Crystal, Symmetry, Case, lab value, Method, Remark, Result
BInSb2, #156, -, -, DFT (PBEsol), -, density of states N(E) averaged over approximately E_F ± 0.2 eV 0.248 states/eV per atom; Fermi-surface average of v_F 5.110 10⁵ m/s; G_H 21.56 GPa; VRH-averaged elastic modulus E 57.45 GPa; elastic stiffness c11 74.14 GPa; elastic stiffness c12 37.06 GPa
MoS4Ti, #187, -, -, PBE+D3(BJ), doubtful, density of states N(E) averaged over approximately E_F ± 0.2 eV 0.200 states/eV per atom
Ni3Pt, #65, -, -, PW91, -, density of states N(E) averaged over approximately E_F ± 0.2 eV 1.559 states/eV per atom; Fermi-surface average of v_F 2.477 10⁵ m/s; spin polarization near E_F -70.28 %; maximum spin magnetic moment on a single atom 0.747 Bohr magnetons
ZrTe2 (zirconium ditelluride), -, nanosheet, -, DFT (PBEsol), -, density of states N(E) averaged over approximately E_F ± 0.2 eV 0.340 states/eV per atom
Au2Ga2Se3Te, #156, cell parameters taken from In2Ga2Se3Te, -, PBE+D3(BJ), -, density of states N(E) averaged over approximately E_F ± 0.2 eV 0.547 states/eV per atom
1T-titanium diselenide, -, "biaxially strained by +1% in the (0001) plane, cell otherwise fixed", -, DFT-LDA, -, density of states N(E) averaged over approximately E_F ± 0.2 eV 0.322 states/eV per atom; Fermi-surface average of v_F 4.038 10⁵ m/s
Fe3Au, Pm-3m, -, -, WC, -, density of states N(E) averaged over approximately E_F ± 0.2 eV 0.949 states/eV per atom; Fermi-surface average of v_F 3.663 10⁵ m/s; spin polarization near E_F -69.09 %; maximum spin magnetic moment on a single atom 2.616 Bohr magnetons
CoFe6Ni, #123, -, -, DFT (PBE), -, density of states N(E) averaged over approximately E_F ± 0.2 eV 0.792 states/eV per atom; spin polarization near E_F -43.36 %; maximum spin magnetic moment on a single atom 2.646 Bohr magnetons
BaHfInSn2, #65, -, -, DFT (PBE), -, density of states N(E) averaged over approximately E_F ± 0.2 eV 0.657 states/eV per atom
GaMn3, #11, +0.5% (010) biaxial strain, "unstrained GaMn3 (I4/mmm): ordered moment 2 μB (powder, for Mn, neutron diffraction)", DFT (PBE), "doubtful: the run may have ended in a false, metastable or unconverged electronic or spin state", density of states N(E) averaged over approximately E_F ± 0.2 eV 0.816 states/eV per atom; maximum spin magnetic moment on a single atom 2.692 Bohr magnetons
WHf3Si4, Pmm2, -, -, DFT (PBEsol), -, density of states N(E) averaged over approximately E_F ± 0.2 eV 0.517 states/eV per atom
BaPd2Sb2, P4/mmm, -, -, DFT (PBEsol), -, density of states N(E) averaged over approximately E_F ± 0.2 eV 0.395 states/eV per atom
ordered Sb0.5P1.5Al, #156, -, -, DFT (PBEsol), -, density of states N(E) averaged over approximately E_F ± 0.2 eV 0.292 states/eV per atom
CoIrMo6, #200, "biaxially strained by +1.5% in the (111) plane, cell otherwise fixed", -, DFT (PBE), -, density of states N(E) averaged over approximately E_F ± 0.2 eV 1.256 states/eV per atom; spin polarization near E_F -11.65 %; maximum spin magnetic moment on a single atom 1.300 Bohr magnetons; E(ε) − E(0) 11.18 meV per atom; half-trace of the in-plane stress tensor (compression negative) 7.999 GPa
SnGe, F-43m, -, -, DFT (PBE), doubtful, density of states N(E) averaged over approximately E_F ± 0.2 eV 0.061 states/eV per atom
SeTaTe, -, "nanosheet, uniaxial strain ε_yy = +2.4%, y in-plane and ⊥ shortest lattice vector", -, r2SCAN meta-GGA, -, "density of states N(E) averaged over approximately E_F ± 0.2 eV 0.856 states/eV per atom; E(ε) − E(0) 5.095 meV per atom; σ_2D (uniaxial, tensile positive) 1.972 N/m"
C2SiTa, #160, "-2.4% strain along [1-100], no Poisson relaxation", -, DFT (PBE), -, density of states N(E) averaged over approximately E_F ± 0.2 eV 0.404 states/eV per atom; Fermi-surface average of v_F 3.539 10⁵ m/s; E(ε) − E(0) 9.591 meV per atom; uniaxial stress σ (positive in tension) -9.641 GPa
TiNbVN3, Imm2, -, -, SCAN, -, density of states N(E) averaged over approximately E_F ± 0.2 eV 0.520 states/eV per atom
Bi2GaTl, #123, cell parameters taken from TlInBi2, -, WC, "doubtful: the k-mesh, or the interpolation on it, may be too coarse", density of states N(E) averaged over approximately E_F ± 0.2 eV 0.510 states/eV per atom; Fermi-surface average of v_F 6.719 10⁵ m/s
PtTe2, P-3m1, "+3% uniaxial strain along [0001], other dimensions held", -, rev-vdW-DF2, -, density of states N(E) averaged over approximately E_F ± 0.2 eV 0.435 states/eV per atom; Fermi-surface average of v_F 5.375 10⁵ m/s; E(ε) − E(0) 3.196 meV per atom; uniaxial stress σ (positive in tension) 1.322 GPa
Al3CuNi, #156, pressurized to 5 GPa, -, DFT (PBEsol), -, density of states N(E) averaged over approximately E_F ± 0.2 eV 0.194 states/eV per atom
BiNiO3, P4mm, -, -, PW91, -, density of states N(E) averaged over approximately E_F ± 0.2 eV 0.338 states/eV per atom
AlCoRuSn, #99, cell parameters taken from RuCoGaAl, -, TPSS, -, density of states N(E) averaged over approximately E_F ± 0.2 eV 0.305 states/eV per atom; Fermi-surface average of v_F 4.549 10⁵ m/s; spin polarization near E_F 11.08 %; maximum spin magnetic moment on a single atom 0.450 Bohr magnetons
A15 trivanadium silicide, -, +1% (111) biaxial strain, -, r2SCAN meta-GGA, -, density of states N(E) averaged over approximately E_F ± 0.2 eV 1.404 states/eV per atom; E(ε) − E(0) 1.949 meV per atom; half-trace of the in-plane stress tensor (compression negative) 2.672 GPa
NbSe4W, -, nanosheet, -, DFT (PBEsol), -, density of states N(E) averaged over approximately E_F ± 0.2 eV 0.588 states/eV per atom
CoAg, P-6m2, -, -, WC, -, density of states N(E) averaged over approximately E_F ± 0.2 eV 1.097 states/eV per atom; Fermi-surface average of v_F 3.140 10⁵ m/s; spin polarization near E_F -71.88 %; maximum spin magnetic moment on a single atom 1.772 Bohr magnetons
I2LaN2Sb, #25, pressurized to 4 GPa, -, PBE+D3(BJ), doubtful, density of states N(E) averaged over approximately E_F ± 0.2 eV 0.209 states/eV per atom
Ag3AuCu2Sn2, Amm2, -1.5% biaxial strain in the (001) plane, -, rSCAN, -, density of states N(E) averaged over approximately E_F ± 0.2 eV 0.254 states/eV per atom; half-trace of the in-plane stress tensor (compression negative) -1.467 GPa
Hf2MoN3, P-3m1, -, -, TPSS, -, density of states N(E) averaged over approximately E_F ± 0.2 eV 0.457 states/eV per atom
C2Co3Fe3Pb2, #47, -, -, optB86b-vdW, -, density of states N(E) averaged over approximately E_F ± 0.2 eV 0.837 states/eV per atom; spin polarization near E_F -11.89 %; maximum spin magnetic moment on a single atom 1.115 Bohr magnetons
W, Im-3m, -, "shear modulus 160 GPa (bcc, polycrystal), Young's modulus 407 GPa (bcc, 293 K), C11 533 GPa (bcc), C12 206 GPa (single crystal)", DFT (PBE), -, density of states N(E) averaged over approximately E_F ± 0.2 eV 0.459 states/eV per atom; Fermi-surface average of v_F 8.012 10⁵ m/s; G_H 150.1 GPa; VRH-averaged elastic modulus E 386.7 GPa; elastic stiffness c11 514.5 GPa; elastic stiffness c12 199.5 GPa
Ag3SbTe4, #221, -, -, revPBE, doubtful, density of states N(E) averaged over approximately E_F ± 0.2 eV 0.446 states/eV per atom